- Cs3SbTe3 (space group R3m): GGA-PBEsol (remark: without LO-TO splitting) highest-frequency Γ mode without LO–TO splitting 166 cm⁻¹
- HfOTi (space group P3m1), in the HfZrO lattice: r²SCAN (remark: without LO-TO splitting) highest-frequency Γ mode without LO–TO splitting 340 cm⁻¹
- AgNaSe4Y2 (space group P2/m), uniaxial strain ∥ [010]: -3%, transverse dimensions constant: r²SCAN (remark: without LO-TO splitting) highest-frequency Γ mode without LO–TO splitting 228 cm⁻¹
- Hf6N2O (space group P-31m), pressurized to 5 GPa: r²SCAN (remark: without LO-TO splitting) highest-frequency Γ mode without LO–TO splitting 541 cm⁻¹
- ScZr5 (space group P-62m): PET-OMAD-S (machine-learned potential) (remark: without LO-TO splitting) highest-frequency Γ mode without LO–TO splitting 213 cm⁻¹
- Mg2Y (space group Fd-3m): GGA-PBEsol (remark: without LO-TO splitting) highest-frequency Γ mode without LO–TO splitting 341 cm⁻¹
- ordered Ta0.5Nb0.5Mo3 (space group P4/mmm), (100)-plane biaxial strain: +1%: GGA-PBEsol (remark: without LO-TO splitting) highest-frequency Γ mode without LO–TO splitting 260 cm⁻¹
- FeMn2Ti3 (space group P4/mmm): MACE-MPA-0 (machine-learned potential) (remark: without LO-TO splitting) highest-frequency Γ mode without LO–TO splitting 304 cm⁻¹
- ordered Sc0.4Ga0.2Al0.4N (space group I-4m2): GGA-PBEsol (remark: without LO-TO splitting) highest-frequency Γ mode without LO–TO splitting 749 cm⁻¹
- ordered Bi2Te0.5Se2.5 (space group Cm): rVV10 (remark: without LO-TO splitting) highest-frequency Γ mode without LO–TO splitting 163 cm⁻¹
- GePb5Sn2 (space group Cmm2), (001)-plane biaxial strain: +2%: GGA-PBEsol (remark: without LO-TO splitting) highest-frequency Γ mode without LO–TO splitting 182 cm⁻¹
- Cu10InSn (space group C2/m): r²SCAN (remark: without LO-TO splitting) highest-frequency Γ mode without LO–TO splitting 236 cm⁻¹
- AgScSe3Sr (space group Cmcm): r²SCAN (remark: without LO-TO splitting) highest-frequency Γ mode without LO–TO splitting 234 cm⁻¹
- Br (elemental bromine) (space group R-3m): PET-MAD-S 1.6+D3(BJ) (machine-learned potential) (remark: without LO-TO splitting) highest-frequency Γ mode without LO–TO splitting 287 cm⁻¹ [experiment: Br (Cmce): highest zone-centre phonon 301 cm⁻¹ (Raman spectroscopy)]
- NiSiTa (space group F-43m): HSE12s (remark: without LO-TO splitting) highest-frequency Γ mode without LO–TO splitting 314 cm⁻¹
- NaBiS2 (sodium bismuth disulfide) (space group I41/amd): GGA-PBEsol (remark: without LO-TO splitting) highest-frequency Γ mode without LO–TO splitting 227 cm⁻¹
- HgSnTe4Zn2 (space group I-4): PET-OMAD-S (machine-learned potential) (remark: without LO-TO splitting) highest-frequency Γ mode without LO–TO splitting 179 cm⁻¹
- CrCu2S4 (space group I-42m): LDA (remark: without LO-TO splitting) highest-frequency Γ mode without LO–TO splitting 489 cm⁻¹
- F2NiO2Sr2 (space group I4/mmm): GGA-PBEsol (remark: without LO-TO splitting) highest-frequency Γ mode without LO–TO splitting 479 cm⁻¹
- ordered Ga0.5Al0.5BP2 (space group Amm2): SevenNet-l3i5 (machine-learned potential) (remark: without LO-TO splitting) highest-frequency Γ mode without LO–TO splitting 726 cm⁻¹
- zinc-blende AlP (space group F-43m), +1.5% shear strain between [110] and [001]: r2SCAN+D3(BJ)-ATM (remark: without LO-TO splitting) highest-frequency Γ mode without LO–TO splitting 447 cm⁻¹ [experiment: unstrained AlP (F-43m): zone-centre TO phonon 54.6 meV (300 K)]
- ordered Ba0.75Ca0.25S (space group Cmmm): r²SCAN (remark: without LO-TO splitting) highest-frequency Γ mode without LO–TO splitting 254 cm⁻¹
- S3SiTl (space group P-31m), (0001) in-plane biaxial strain of +1.5%, no out-of-plane cell relaxation: PET-OMAD-S+D3(BJ) (machine-learned potential) (remark: without LO-TO splitting) highest-frequency Γ mode without LO–TO splitting 532 cm⁻¹
- CuMoPtTa (space group Pmmm): MACE-MPA-0 (machine-learned potential) (remark: without LO-TO splitting) highest-frequency Γ mode without LO–TO splitting 206 cm⁻¹
- Cd2HgSe3 (space group Cc), (001)-plane biaxial strain: +0.75%: GGA-PBEsol (remark: without LO-TO splitting) highest-frequency Γ mode without LO–TO splitting 186 cm⁻¹
- CdCs2S2 (space group Ibam), (010)-plane biaxial strain: +0.8%: GGA-PBEsol (remark: without LO-TO splitting) highest-frequency Γ mode without LO–TO splitting 266 cm⁻¹
- Al2MgSe4 (space group I-42m): PET-MAD-S 1.6 (machine-learned potential) (remark: without LO-TO splitting) highest-frequency Γ mode without LO–TO splitting 419 cm⁻¹
- ordered AgZnAl0.5Ga0.5S3 (space group P1): GGA-PBEsol (remark: without LO-TO splitting) highest-frequency Γ mode without LO–TO splitting 465 cm⁻¹
- cubic MnZrF6 (space group Fm-3m), -1% biaxial strain in the (001) plane: PBE0 (remark: without LO-TO splitting) highest-frequency Γ mode without LO–TO splitting 659 cm⁻¹
- BiCo2GaO6 (space group R3): GGA-PBEsol (remark: not the ground state; without LO-TO splitting) highest-frequency Γ mode without LO–TO splitting 575 cm⁻¹
- LaAgOS (lanthanum silver oxysulfide) (space group Cmme), in the LaAuOS lattice: r²SCAN (remark: without LO-TO splitting) highest-frequency Γ mode without LO–TO splitting 459 cm⁻¹
- ordered In0.75Al0.25As (space group R3m): r²SCAN (remark: without LO-TO splitting) highest-frequency Γ mode without LO–TO splitting 358 cm⁻¹